Simulation summary

L10 NiFe (P4/mmm), -3% biaxial strain in the (001) plane
functional: PET-OMat-S (machine-learned potential)
volume: 11 Å³ per atom
experiment: unstrained NiFe (P4/mmm): volume 11.49 Å³/atom (diffraction)

orthorhombic MnSnH$_3$ (Cmcm)
functional: PBE+D3(BJ)
theoretical band gap: 0.0 eV

monoclinic PbSi$_2$N$_4$ (Pm)
functional: PET-MAD-S 1.6 (machine-learned potential)
formation energy: -0.3 eV per atom

monoclinic Cu$_2$CdSnO$_4$ (C2/m), -1.5% biaxial strain in the (001) plane
functional: PBE
lattice constant a: 11.74 Å
lattice constant b: 3.244 Å
lattice constant c: 6.050 Å
density: 6.154 g/cm³
mean distance to the nearest neighbour: 1.932 Å
shortest distance from Cu to its first shell of neighbours: 1.851 Å

orthorhombic Al$_3$PN$_2$ (Cmc2$_1$), -4.5% uniaxial strain along [001], other dimensions held
functional: PBE
hole mass (harmonic mean over directions): 0.963 m_e
energy relative to the unstrained cell: 22.16 meV/atom
uniaxial stress, positive in tension: -11.90 GPa

trigonal Hf$_5$ZrCN$_5$ (P3m1), at 8 GPa
functional: r²SCAN
density of states within about 0.4 eV of the Fermi level: 0.265 states/eV per atom

tetragonal CaSnO$_2$ (P4mm)
functional: PET-OMat-S (machine-learned potential)
shear modulus (Hill average): 11.48 GPa
Young's modulus (Hill average): 29.80 GPa
elastic constant C11: 66.47 GPa
elastic constant C12: 43.17 GPa
elastic constant C13: 6.45 GPa
elastic constant C33: 23.91 GPa

trigonal CdSiCSe (P3m1)
functional: LDA
density of states within about 0.2 eV of the Fermi level: 0.319 states/eV per atom
mean Fermi velocity: 3.093 10⁵ m/s

PbMg2Se3 (P-3m1)
functional: SCAN
theoretical smallest direct gap: 1.734 eV

monoclinic CdZn$_3$S$_4$ (Pm)
functional: PBEsol
density: 4.407 g/cm³
mean distance to the nearest neighbour: 2.341 Å
lattice constant a: 6.349 Å
lattice constant b: 3.854 Å
lattice constant c: 6.726 Å
β of the conventional cell: 90.10 °

rhombohedral InGaSe$_2$ (R3m), at 4 GPa
functional: SevenNet-0+D3(BJ) (machine-learned potential)
lowest optical phonon at the zone centre (negative if imaginary): 34.62 cm⁻¹

tetragonal PbHg$_3$SeTe$_3$ (P4/mmm)
functional: PBEsol
volume: 28 Å³ per atom